PET-OMat-S (machine-learned potential) run on InTe (Fm-3m), 1 GPa finished: average volume per atom = 30.5 Å³ per atom [experiment: InTe (Fm-3m) at ambient pressure: volume 29.22 Å³/atom (diffraction)]
PET-MAD-S 1.6+D3(BJ) (machine-learned potential) run on WSeTe (P-6m2) finished: average volume per atom = 23.0 Å³ per atom
PBE run on Pd2AuAg (C2/m), at 15 GPa finished: average volume per atom = 15.2 Å³ per atom
LDA run on ordered Ge₀.₅Si₀.₅O₂ (Cmmm), biaxially strained by -1% in the (001) plane finished: average volume per atom = 8.4 Å³ per atom
PET-OMat-S (machine-learned potential) run on RuCo₄Ni₂ (Cm), biaxially strained by -0.8% in the (010) plane finished: average volume per atom = 11.2 Å³ per atom
CHGNet 0.3.0 (machine-learned potential) run on 2H-Si finished: average volume per atom = 20.3 Å³ per atom [experiment: Si (Fd-3m): volume 20.02 Å³/atom (diffraction)]
PBE run on In₂AlAs₃ (I-4m2) finished: average volume per atom = 27.4 Å³ per atom
PBEsol run on ordered Cu₃Sn₀.₅Si₀.₅ (Pmm2), under uniaxial strain of +1.2% in the [010] direction finished: average volume per atom = 12.8 Å³ per atom
AM05 run on Zr₃Ag (Pm-3m), biaxially strained by -1% in the (001) plane finished: average volume per atom = 20.5 Å³ per atom [experiment: unstrained Zr3Ag (P4/mmm): volume 20.78 Å³/atom (diffraction)]
PET-OMat-S (machine-learned potential) run on NiZnIn₂ (P-3m1) finished: average volume per atom = 20.1 Å³ per atom
PBEsol run on ZnS (P63mc), started as P63mc (form 1) finished: average volume per atom = 19.2 Å³ per atom [experiment: volume 19.78 Å³/atom (16-layer polytype, diffraction)]
AM05 run on zincblende SiC finished: average volume per atom = 10.3 Å³ per atom [experiment: volume 10.35 Å³/atom (diffraction)]
PET-OMat-S (machine-learned potential) run on CrMoN₂ (P4/mmm) finished: average volume per atom = 9.5 Å³ per atom
PBEsol run on SrPbGe2O6 (P4/mmm), +0.75% uniaxial strain along [001] finished: average volume per atom = 11.2 Å³ per atom
MACE-MPA-0 (machine-learned potential) run on CuZn2O3 (P3m1) finished: average volume per atom = 12.2 Å³ per atom
PBE run on RuCo₅Ni₂Al₁₈ (Cm) finished: average volume per atom = 14.1 Å³ per atom